First-principles data

Q: What does PET-OMat-S (machine-learned potential) give for Pt2Ni2GeSi3 in #6 (ε_[100] = +1.5%, uniaxial)?
A: The energy relative to the unstrained cell is 1.034 meV/atom and the uniaxial stress, positive in tension is 1.592 GPa.

Task: estimate the DFT-PBEsol result for MnP-type NiSi.
Answer: volume 11.8 Å³/atom
Experiment gives NiSi (Pnma) a volume of 12.10 Å³/atom (diffraction).

Q: What does DFT-r2SCAN give for PbMoS2Se2 in #8 (remark: doubtful: it includes the strain energy of another functional's geometry)?
A: The formation energy is -0.32 eV/atom.

Q: What does HSE06@PBE give for Mg5Zn2O7 in C2/m (+4.5% uniaxial strain along [010], other dimensions held)?
A: The theoretical band gap is 4.66 eV.